First-principles data

Calculations on LiBrF₆ (space group Fm-3m) with r²SCAN yield a ΔEf of -1.48 eV per atom.
With r2SCAN+U, we obtain for FeVOF6 (space group Ima2) a ΔEf of -2.56 eV per atom.
With r2SCAN+rVV10, we obtain for SrBiSnI₄ (space group R-3m) a volume per atom of 41.7 A^3/atom.
Calculations on Gd4CH2Se3 (space group P63/mmc) with GGA-PBE yield a volume per atom of 18.8 A^3/atom.
Calculations on Li2BeGe (space group P63/mmc) with r²SCAN yield a ΔEf of -0.30 eV per atom.
Experiment gives Cr2O3 (eskolaite, R-3c) a formation enthalpy of -1134.7 kJ/mol, or -2.3521 eV/atom (298 K). Calculations on chromia (space group R-3) with r2SCAN+U yield a ΔEf of -2.25 eV per atom.
With r²SCAN, we obtain for CaNiAl4 (space group Cmcm) an incompressibility of 81 GPa.
With r2SCAN+rVV10, we obtain for PbC6ClF (space group P1) a volume per atom of 14.1 A^3/atom.
Calculations on SrMnAs (space group P6₃/mmc) with r²SCAN yield a largest atomic magnetic moment of 3.74 μB, a magnetic polarization J of 0.00 T, an absolute spin polarisation at the Fermi level of 0.0 % and an energetic preference for ferromagnetism over the lowest-lying alternative ordering of -33 meV per magnetic atom.
With r²SCAN, we obtain for Ca₂Cu₆P₅ (space group I4/mmm) a ρ of 5.26 g/cm3, an E_hull (compound itself excluded from the hull) of 1 meV/atom, a cohesive energy (E_coh) of 3.97 eV per atom and a total DOS at the Fermi energy of 0.17 per eV per atom.
Calculations on BiUO₄ (space group C2/c) with r²SCAN yield a ρ of 10.22 g/cm3, an E_hull (compound itself excluded from the hull) of 2 meV/atom and a cohesive energy (E_coh) of 5.79 eV per atom.
With Boltzmann equation in PET-MAD (on a structure that the potential relaxed and DFT didn't), we obtain for ordered Ba₀.₅Sr₀.₅Te₂ (space group I422) (temperature: 300) a directionally averaged lattice contribution to the thermal conductivity at 300 K (MLFF + BTE) of 1.30 W/(m K), a largest eigenvalue of the κl tensor at 300 K (MLIP + BTE) of 1.30 W/(m K), a lowest principal lattice thermal conductivity (LTC) at 300 K from a phonon BTE calculation with a machine learning potential (MLP) of 1.20 W/(m K), an anisotropy factor κ_lat(max)/κ_lat(min) at T = 300 K from the BTE with MLIP force constants of 1.09, an average isotopically pure lattice thermal conductivity at 300 K (BTE, machine-learning potential) of 1.30 W/(m K) and a mean relative phonon linewidth at 300 K (BTE, machine-learning potential) of 2.4 %.
With r2SCAN+rVV10, we obtain for Hf₃Te₄S₂ (space group P3m1) a ΔEf of -1.23 eV per atom.
Calculations on Gd₂IrPt₃ (space group R-3m) with r²SCAN yield a calculated energy band gap of 0.00 eV.
In the lab, CsAlMo2O8 (P-3m1) shows a volume of 17.87 Å³/atom (diffraction). With HSE, we obtain for CsAlMo2O8 (space group P-3m1) a volume per atom of 18.6 A^3/atom.
Calculations on CsNb₃O₆ (space group P-62m) with r²SCAN yield a ΔEf of -2.58 eV per atom.
Calculations on Er3Ni2Al2Si2 (space group Amm2) with GGA-PBEsol (remark: 4f moments left out) yield a net magnetization of 0.00 Bohr magnetons per atom.
With HSEsol, we obtain for K4NaAl5Te10 (space group I-4) a volume per atom of 34.6 A^3/atom.
Calculations on Fe₇O₁₀ (space group C2/m) with r2SCAN+U yield a ΔEf of -1.62 eV per atom.
With r2SCAN+U, we obtain for Mn2Fe3F15 (space group C2) a ρ of 3.69 g/cm3 and an E_hull (compound itself excluded from the hull) of 8 meV/atom.
Calculations on cesium lead iodide dibromide (space group P4/mmm) with r2SCAN+rVV10 yield a volume per atom of 43.5 A^3/atom.
Calculations on V2O3F (space group Amm2) with r2SCAN+U yield a net magnetization of 0.50 Bohr magnetons per atom.
Experimentally, SrHgO2 (P3221) has a volume of 20.14 Å³/atom (diffraction). With r²SCAN, we obtain for SrHgO2 (space group Pnnm) a volume per atom of 17.8 A^3/atom.
Calculations on Ba₂UTiO₆ (space group I4/mmm) with r2SCAN+U yield a volume per atom of 15.0 A^3/atom.